At the r2SCAN level, Mg3Ni2CuH3 in P-3m1 shows a bulk modulus K of 87 GPa.

According to r²SCAN+rVV10, Li2MoO4 in Pmn21 has a bulk modulus K of 33 GPa.

At the r2SCAN level, ZrGeF6 in R3 shows a bulk modulus K of 11 GPa.

At the r²SCAN+rVV10 level, Sr3H3I2Br in Pmm2 shows a bulk modulus K of 29 GPa.

At the r2SCAN level, ThMn2B6 in Immm shows a bulk modulus K of 208 GPa.

At the r²SCAN+rVV10 level, AgAlCl4 in I-4 shows a bulk modulus K of 13 GPa.

According to r²SCAN+U, CdCo2O4 in Fd-3m has a bulk modulus K of 209 GPa.

At the r2SCAN level, Sc2Zr12Ni10Cu41 in P-6 shows a bulk modulus K of 154 GPa.

At the r2SCAN level, GdNi3B2 in P6/mmm shows a bulk modulus K of 195 GPa.

According to r2SCAN, Y2O3 in R-3c has a bulk modulus K of 148 GPa. In the lab, Y2O3 (Ia-3) shows a bulk modulus of 145 GPa.

At the r2SCAN level, YPd2Sn in Fm-3m shows a bulk modulus K of 118 GPa.

According to r2SCAN, Ag2In in Cmcm has a bulk modulus K of 84 GPa.

At the r2SCAN level, Mg2Ti3CN4 in R-3m shows a bulk modulus K of 225 GPa.

At the r2SCAN level, benitoite (BaTiSi3O9) shows a bulk modulus K of 120 GPa. As measured, it has a bulk modulus of 117.9 GPa (benitoite, low-pressure hexagonal, single crystal, single-crystal X-ray diffraction compression).

According to r2SCAN, Zr3SiO8 in I-42m has a bulk modulus K of 228 GPa.

At the PBEsol level, Nb12AlGe2Te in Fm-3 shows a bulk modulus K of 183 GPa.